Within HSE06, Lu3CuO6 (space group P-1) (+1% uniaxial strain along [100]) is found to have a calculated VBM–CBM gap of 2.0 eV. C (space group R3̄m) (+3.6% shear strain between [1-100] and [0001]) was studied in r²SCAN+rVV10, where its average nearest-neighbor distance equals 1.418 Å, its shortest C nearest-neighbour distance equals 1.418 Å and its first-shell C bond distance (max.) equals 1.418 Å. Measurements on Al1 In3 P4 (alloy, P63mc) find a band gap of 2.05 eV (nanostructure, 300 K, cathodoluminescence). Al1 In3 P4 (space group Pmm2) was studied in GW (G0W0 from HSE06), where its calculated VBM–CBM gap equals 2.0 eV. Ba1 P2 Rh1 Ru1 (space group I4̄m2) was studied in PBEsol, where its lowest zone-centre optic mode frequency (negative when imaginary) equals 79.99 cm⁻¹.